[PET-MAD-S 1.6 (machine-learned potential)] CuPd2Hf (space group No. 59): formation enthalpy = -0.64 eV/atom
[r²SCAN] Hf2TaVS8 (space group P3m1), on the lattice of Hf2TaZrS8 (remark: doubtful): net magnetization = 0.05 μB per atom
[PET-MAD-S 1.6 (machine-learned potential)] BeMg5S3Se3 (space group No. 156) (remark: without LO-TO splitting): highest Γ-point phonon frequency = 592 1/cm
[LDA] HfMn2Sb2 (space group I4/mmm): calculated E_gap = 0.00 eV
[rev-vdW-DF2] WTiSSe3 (space group C2/m), at 1.5 GPa: density of states within about 0.4 eV of the Fermi energy = 0.616 states/eV per atom
[GFN1-xTB (tight binding)] cubic TiS2, -1.6% uniaxial strain along [001]: volume = 18.7 Å^3/atom [observed: unstrained TiS2 (C2/m): volume = 39.12 Å³/atom (diffraction)]
[r²SCAN] Ta3WB3 (space group R3m), at 3 GPa: density of states within about 0.2 eV of the Fermi energy = 0.389 states/eV per atom
[LDA] gamma AlTi, +1.5% uniaxial strain along [110]: density of states within about 0.2 eV of the Fermi energy = 0.916 states/eV per atom, mean carrier speed at the Fermi energy = 3.658 10⁵ m/s, E(ε) − E(0) = 1.135 meV per atom, uniaxial stress (+ tensile, − compressive) = 1.698 GPa
[HSE03] WTaS2Se2 (space group No. 164): calculated E_gap = 0.00 eV
[HSE06] cuprite Cu2O, +2.25% shear strain between [110] and [001]: ⟨d_NN⟩ = 1.853 angstrom, min. O–1NN distance = 1.852 angstrom, longest O bond length in the first coordination shell = 1.856 angstrom
[r²SCAN] Cu3In (space group Fm-3m): volume = 13.8 Å^3/atom
[r²SCAN] monoclinic Cu2GeS3, -2% biaxial strain in the (100) plane: volume = 17.8 Å^3/atom
[RS-DDH] Rb2TeCl4Br2 (space group No. 139), +1.6% uniaxial strain along [110], other dimensions held: calculated E_g (direct) = 4.264 eV
[MACE-MPA-0 (machine-learned potential)] Y2MgO4 (space group No. 64): formation enthalpy = -3.30 eV/atom
[PET-MAD-S 1.6 (machine-learned potential)] magnesite (MgCO3) (space group R-3c): volume = 9.3 Å^3/atom [observed: volume = 9.29 Å³/atom (diffraction)]
[r²SCAN] YSeF (space group No. 194), on the lattice of YSF: calculated E_g (direct) = 3.295 eV